Computed values

Q: What does r²SCAN+D3(BJ) give for BaP₂O₄H₄ in Ccce (+1% uniaxial strain along [001])?
A: The average volume per atom is 13.0 Å3/atom.
Experiment gives unstrained BaP2O4H4 (Ccce) a volume of 13.64 Å³/atom (296 K, diffraction).

Q: What does vdW-DF-C09 give for Li₂HgSiS₃Se in Cm (Cm order with 50% unlike pairs) (remark: doubtful: it includes the strain energy of another functional's geometry)?
A: The formation energy is -0.94 eV atom⁻¹.

Q: What does DFT (PBEsol) give for Fe₇Pd₉ in I4/mmm (+1% biaxial strain in the (110) plane) (remark: not the ground state)?
A: The average volume per atom is 13.6 Å3/atom.

Task: estimate the DFT (PBEsol) result for Zr₃Ti₃CN₂ in P31m.
Answer: calculated energy band gap 0.00 eV

Q: What does PET-OMat-S (machine-learned potential) give for Ga₆PAs₅ in Cm (-3% biaxial strain in the (010) plane)?
A: The average volume per atom is 22.3 Å3/atom.

Q: What does hybrid DFT (HSE06) give for Hf₂ZrVN₄ in Pmmm (at 9 GPa)?
A: The near-Fermi-level density of states (DOS, window half-width ≈ 0.2 eV) is 0.185 states/eV per atom, the spin polarisation of the electronic states near the Fermi level is -18.03 % and the maximum site-projected spin moment is 2.041 μ_B.

Task: estimate the PBEsol+DMFT result for Y3Ni2Ag3 in P-62m.
Answer: largest long-lived d-shell local moment in the paramagnetic state 0.039 μ_B, maximum instantaneous local moment of a d shell 0.982 μ_B and effective mass enhancement 1.055

Task: estimate the HISS result for Ca4Ni4Si3Ge in R3 (+4.5% biaxial strain in the (0001) plane).
Answer: average volume per atom 20.0 Å3/atom